DFT results

Task: estimate the PET-OMAD-S (machine-learned potential) result for the (10-10) surface of TiS (space group P63/mmc) (11.1 Å film).
Answer: surface energy 1.08 J/m2

Q: What does DFT-PBEsol give for a (112̄0)-oriented Ga₂NP surface (space group P3m1, #156) (5.3 Å thin film)?
A: The electron affinity is 4.40 eV.

Task: estimate the DFT-PBEsol result for a (112̄0)-oriented Pb₂SeTe surface (space group R3̄m, #166) (4.4 Å thin film).
Answer: ionization potential 4.76 eV

Task: estimate the PET-OMat-S (machine-learned potential) result for B20 manganese monosilicide.
Answer: volume 11.6 Å³/atom
When it is measured, the volume is 11.82 Å³/atom (diffraction).

Q: What does DFT-PBEsol give for a (112̄0)-oriented alpha-molybdenum diboride surface (6.0 Å thin film)?
A: The work function is 5.36 eV.

Task: estimate the r²SCAN+D3(BJ) result for an isolated sheet of CdI2-type tin diselenide (2 ML).
Answer: hole mass (harmonic mean over directions) 0.343 m_e

Q: What does DFT-PBE give for P substituting for O (site 2 of 4) in Lu2TaNbO8 (space group P2) (1 in 16) (remark: doubtful)?
A: The substitution energy is 6.89 eV.

Q: What does DFT-PBEsol give for TaNb₂C₃ (tantalum niobium carbide) (space group Immm, #71)?
A: The density of states within about 0.4 eV of the Fermi level is 0.340 states/eV per atom, the Drude plasma energy (mean over directions) is 7.262 eV, the resistivity times mean free path, ρλ (mean over directions) is 7.869 10⁻¹⁶ Ω m² and the energy of mixing from TaC and NbC in the Fm-3m structure is -4.003 meV/atom.

Task: estimate the DFT-r2SCAN result for a slab model of the (112̄0) surface of PdAu intermetallic (~7 Å thick ({110} of the parent cubic lattice)).
Answer: work function 4.89 eV

Q: What does WC give for the neutral point defect Cl_N in Cu₄BN₂Cl (space group P4/mmm, #123) (32-atom supercell)?
A: The theoretical gap between filled and empty levels is 0.000 eV.

Q: What does PBE+U give for K₂NiO₂ (potassium nickel oxide) (space group I4/mmm, #139)?
A: The magnetic moment is 0.40 μB/atom.

Task: estimate the PBEsol+D3(BJ) result for a neutral Al-on-P antisite (site 2 of 3) in Al4P3As (space group R3m) (32-atom cell, from the pure elements) (remark: doubtful: it includes the strain energy of another functional's geometry).
Answer: formation energy 3.87 eV

Q: What does DFT-PBE give for the neutral point defect V_P in orthorhombic tungsten phosphide (32-atom supercell)?
A: The mean outward shift of the defect site's first shell of neighbours is -0.035 Å and the largest shift of a host atom is 0.098 Å.

Q: What does PET-MAD-S 1.6 (machine-learned potential) give for tetragonal calcium titanate perovskite?
A: The volume is 11.2 Å³/atom.
Measurements on CaTiO3 (I4/mcm) find a volume of 11.76 Å³/atom (298 K, diffraction).

Q: What does DFT-PBE give for the point defect Sb_Se in a sheet of Al₂SeS (site fraction 1/9)?
A: The lattice constant a is 3.676 Å, the height between the outermost atoms is 5.433 Å, the mean distance from the doped site to its 3 nearest neighbours is 2.714 Å and the change in area per atom is -0.157 %.

Q: What does MACE-MPA-0 (machine-learned potential) give for the point defect O_S in sulphotsumoite (Bi₃Te₂S) (site fraction 1/6) (remark: doubtful: it includes the strain energy of another functional's geometry)?
A: The substitution energy is -1.04 eV.

Task: estimate the DFT-PBEsol result for a (010)-oriented Hg₂Zn₃S₄Se surface (space group Imm2, #44) (5.9 Å thin film).
Answer: surface energy 0.41 J/m2

Q: What does DFT-PBE give for an isolated sheet of GaS (gallium(II) sulfide)?
A: The ionization potential is 6.27 eV.

Q: What does PBE0@PBE give for the (100) surface of InI (indium(I) iodide) (space group Cmcm, #63) (7.1 Å thin film)?
A: The theoretical smallest direct gap is 3.100 eV.

Task: estimate the r²SCAN+D3(BJ) result for SnSi4CGe4 (space group Imm2).
Answer: density of states within about 0.2 eV of the Fermi level 0.099 states/eV per atom

Q: What does revPBE+D3(BJ) give for a sheet of Janus SnSSe (space group P3m1) (2 layers) (remark: doubtful)?
A: The electron affinity is 4.90 eV.

Q: What does DFT-PBE give for rock-salt tin monophosphide (space group Fm3̄m, #225)?
A: The volume is 21.8 Å³/atom.

Task: estimate the AM05 result for a (112̄0)-oriented GaAlNP surface (space group P3m1, #156) (6.9 Å thin film).
Answer: ionization potential 5.18 eV

Q: What does DFT-PBEsol give for the neutral point defect V_Al in CoCuAl₂ intermetallic (space group P4/mmm, #123) (32-atom supercell)?
A: The mean outward shift of the defect site's first shell of neighbours is -0.040 Å and the largest shift of a host atom is 0.135 Å.

Task: estimate the DFT (LDA) result for the (100) surface of HgZnF4 (space group Cmmm) (7.0 Å film).
Answer: surface energy 0.43 J/m2

Task: estimate the DFT-PBE result for the (010) surface of CoCuSi₂ (cobalt copper silicide) (space group Pmc2₁, #26) (16.9 Å thin film).
Answer: theoretical band gap 0.00 eV

Q: What does DFT-r2SCAN give for a (101̄0)-oriented Ti₃CN₂ surface (space group P3̄m1, #164) (7.9 Å thin film)?
A: The work function is 3.97 eV.

Q: What does PBE+D3(BJ) give for an isolated sheet of ZrTiSe₄ (zirconium titanium selenide) (space group P2/m, #10) (3 ML)?
A: The cleavage energy is 0.54 J/m2.

Task: estimate the DFT-PBEsol result for a neutral Si vacancy (site 8 of 8) in GeSi2 (space group Cm) (36-atom cell).
Answer: mean outward shift of the defect site's first shell of neighbours -0.214 Å and largest shift of a host atom 0.346 Å

Q: What does DFT-PBE give for the (010) surface of HfZrSi₂ (hafnium zirconium silicide) (space group Pmc2₁, #26) (15.9 Å thin film)?
A: The density of states within about 0.2 eV of the Fermi level is 0.574 states/eV per atom.

Q: What does DFT-PBE give for W₂Mo₂Ge₃Si₅ (space group Amm2, #38)?
A: The density of states within about 0.4 eV of the Fermi level is 0.167 states/eV per atom.

Q: What does rSCAN give for Sr₂TiSnO₆ (strontium titanium tin oxide) (space group P4/mmm, #123) (remark: doubtful: it includes the strain energy of another functional's geometry)?
A: The formation energy is -2.99 eV/atom.